- Ca2Sc2AlSe6 (C2/m): r²SCAN V/N 24.1 Å^3/atom
- NaCuHgGeS4 (C2): HSE06 V/N 22.4 Å^3/atom
- Au3Al2 (Pnma): r2SCAN+D4 V/N 17.5 Å^3/atom
- helvine (Be3Mn4Si3O12S): HISS (remark: not the ground state) V/N 12.3 Å^3/atom [experiment: volume = 12.14 Å³/atom (diffraction)]